{"compound": "Ti₃MoRuCo", "space_group": "P4mm, tetragonal", "system": "neutral antisite Co on the Ru sublattice, 24-site supercell", "method": "r²SCAN", "mean radial shift ⟨Δr⟩ of the defect's first neighbours (negative if inward) [angstrom]": -0.008, "largest host-atom relaxation distance [angstrom]": 0.045}
{"compound": "scheelite-type LiBiF₄", "method": "HSE", "mean atomic volume [Å3/atom]": 13, "measured": "volume 13.25 Å³/atom (diffraction)"}
{"compound": "MgZr₃Ni₈", "space_group": "Cm, monoclinic", "system": "neutral missing Zr atom (next to 3 Mg, 12 Ni and 1 Zr), 36-atom supercell, elemental reference states", "method": "GGA-PBEsol", "remark": "doubtful: it relaxed to a cell whose proportions differ from the given one's by over 8%", "defect formation enthalpy ΔHf [eV]": 2.0}
{"compound": "U2TlSe6", "space_group": "Immm", "system": "(100) surface, 7.8 Å film", "method": "DFT-LDA", "density of electronic states g(E) within roughly 0.2 eV on either side of the Fermi level [states/eV per atom]": 1.938, "spin polarization ratio near the Fermi energy [%]": 93.22, "largest on-site spin moment [μB]": 2.074}
{"compound": "Fe₅Co₃B₈", "space_group": "Pm, monoclinic", "system": "neutral missing Fe atom (site 3 of 5), 32-atom supercell, elemental reference states", "method": "r²SCAN", "defect formation enthalpy ΔHf [eV]": 1.5}
{"compound": "post-perovskite MgGeO₃", "space_group": "Cmcm, orthorhombic", "system": "(110) face, 5.4 Å thick film", "method": "HISS+SOC", "calculated smallest valence-to-conduction band gap at the same k-point [eV]": 4.890, "measured": "bulk MgGeO3 (Pbca): optical gap 5.68 eV (polycrystal, 295 K, diffuse reflectance)"}
{"compound": "chalcopyrite ZnSiAs₂", "method": "DFT-LDA", "calculated widest DOS gap near the Fermi level EF [eV]": 0.999, "calculated energy gap between occupied and unoccupied states [eV]": 0.999, "measured": "band gap 1.74 eV"}
{"compound": "MoSi2-type Au₂Al", "space_group": "I4/mmm, tetragonal", "system": "(101) face, 6.2 Å thick film", "method": "HSE", "density of electronic states g(E) within roughly 0.2 eV on either side of the Fermi level [states/eV per atom]": 0.288}
{"compound": "Zr2Co12GaSi6", "space_group": "Pm", "system": "close pair", "method": "GGA-PBEsol", "pair association energy (negative favors association) [eV]": 0.422}
{"compound": "VCrMnSi", "space_group": "F4̄3m, cubic", "method": "r2SCAN-L", "remark": "doubtful", "net spin moment [μ_B/atom]": 0.5}
{"compound": "In5Ga3Te8", "space_group": "I4/mmm", "system": "neutral Ga vacancy (site 2 of 2), 32-atom cell", "method": "DFT-LDA", "density of electronic states g(E) within roughly 0.4 eV on either side of the Fermi level [states/eV per atom]": 0.386}
{"compound": "WMo₇", "space_group": "R3̄m, rhombohedral", "system": "Nb-on-Mo substitution (site 1 of 3), 1 in every 28 substituted", "method": "HSE", "density of electronic states g(E) within roughly 0.4 eV on either side of the Fermi level [states/eV per atom]": 0.430}
{"compound": "BiInSe₃", "space_group": "Pnma, orthorhombic", "system": "(001) face, 13.5 Å thick film", "method": "GAM", "calculated VBM–CBM gap [eV]": 1.3, "measured": "BiInSe3 (alloy, R-3m): band gap 0.85 eV (film, optical)"}
{"compound": "HfTi₇Zn₄N₄", "space_group": "C2/m, monoclinic", "system": "short dopant–dopant distance", "method": "OFR2", "remark": "doubtful: it includes the strain energy of another functional's geometry", "pair association energy (negative favors association) [eV]": -0.038}
{"compound": "Cd₂SSe", "space_group": "Pm, monoclinic", "method": "DD-RSH-CAM", "calculated widest DOS gap near the Fermi level EF [eV]": 2.058, "calculated energy gap between occupied and unoccupied states [eV]": 2.058}
{"compound": "LaGaSe₂", "space_group": "Pmc2₁, orthorhombic", "system": "(010) face, 11.6 Å thick film", "method": "GGA-PBEsol", "surface energy γ [J/m²]": 0.9}
{"compound": "Sc₂CuGa₂", "space_group": "P4/mbm, tetragonal", "system": "(100) face, 6.4 Å thick film", "method": "GGA-PBEsol", "density of electronic states g(E) within roughly 0.2 eV on either side of the Fermi level [states/eV per atom]": 0.979}
{"compound": "AcLaS4", "space_group": "Cm", "system": "(010) surface, 10.3 Å film", "method": "GGA-PBEsol", "calculated smallest valence-to-conduction band gap at the same k-point [eV]": 1.915}
{"compound": "2H-AgAlO₂", "method": "r2SCAN0", "calculated widest DOS gap near the Fermi level EF [eV]": 3.925, "calculated energy gap between occupied and unoccupied states [eV]": 3.925, "measured": "AgAlO2 (Pna21): optical gap 2.8 eV (give or take 0.1, at an unstated temperature, by diffuse reflectance, on a powder)"}
{"compound": "Rb2PdF3Br", "space_group": "Amm2", "method": "r2SCAN+rVV10", "remark": "doubtful", "harmonic average of the effective mass of holes over crystal directions [m_e]": 2.364}
{"compound": "IrCo₃Ni₂", "space_group": "P3m1, trigonal", "system": "(112̄0) face, 3.8 Å thick film", "method": "HSE", "calculated VBM–CBM gap [eV]": 0.0}
{"compound": "TiMo₂", "space_group": "I4/mmm, tetragonal", "system": "Zr-on-Ti substitution, 1 in every 9 substituted", "method": "r²SCAN", "unit cell dimension a [angstrom]": 3.146, "lattice constant c [angstrom]": 9.640, "mean dopant-site bond length (CN = 8) [angstrom]": 2.818, "relative change in volume per atom [%]": 1.371}
{"compound": "Cu2CdGeSe4", "space_group": "Pc", "system": "neutral Ge-on-Cd antisite, 32-atom cell", "method": "HSE", "calculated widest DOS gap near the Fermi level EF [eV]": 0.968, "calculated energy gap between occupied and unoccupied states [eV]": 0.968, "measured": "undoped Cu2CdGeSe4 (α, stannite type, I-42m): band gap 1.2 eV"}
{"compound": "Zn₂Si₂P₃Sb", "space_group": "C2, monoclinic", "method": "PET-OMat-S (machine-learned potential)", "compression modulus [GPa]": 72}
{"compound": "Hf₃Ti₂Se₁₀", "system": "two-dimensional crystal", "method": "HSE", "IP [eV]": 5.8}
{"compound": "Cs₄KH₅", "space_group": "R3̄m, rhombohedral", "system": "(112̄0) face, 8.6 Å thick film", "method": "r²SCAN", "surface energy γ [J/m²]": 0.2}
{"compound": "edgarite (Nb₃FeS₆)", "method": "HSE", "remark": "doubtful: the cells may be in different spin or electronic states, so their differences needn't come from the stated change", "largest on-site spin moment [μB]": 3.686, "measured": "ordered moment 3.8 μB (for Fe, 4.2 K)"}
{"compound": "PtCu", "space_group": "Pmc2₁, orthorhombic", "system": "(110) face, 7.9 Å thick film", "method": "r²SCAN", "workfunction [eV]": 5.0}
{"compound": "MnRhAs", "space_group": "P6₃mc, hexagonal", "system": "(112̄0) face, 8.1 Å thick film", "method": "PBEsol+DMFT", "largest local d moment surviving at long times in the paramagnet [μB]": 3.691, "largest equal-time local magnetic moment of any d shell [μB]": 3.816}
{"compound": "FrAgS", "space_group": "Cmcm", "system": "neutral Fr vacancy, 24-atom cell", "method": "r²SCAN", "remark": "doubtful: the moment doesn't fit the electron count, so bands are partly filled on this k-mesh", "calculated widest DOS gap near the Fermi level EF [eV]": 2.173, "calculated energy gap between occupied and unoccupied states [eV]": 0.000}
{"compound": "Mg₂CdZn₃O₆", "space_group": "Pm, monoclinic", "system": "neutral Cd interstitial, 24-atom supercell, elemental reference states", "method": "r2SCAN+D3(BJ)-ATM", "defect formation enthalpy ΔHf [eV]": 3.5}
{"compound": "Sr₃SiO₅", "space_group": "P4/ncc, tetragonal", "system": "In-on-Sr substitution (6-fold site), 1 in every 12 substituted", "method": "HSE", "unit cell dimension a [angstrom]": 7.033, "lattice constant c [angstrom]": 10.71, "mean dopant-site bond length (CN = 6) [angstrom]": 2.595, "relative change in volume per atom [%]": -0.395}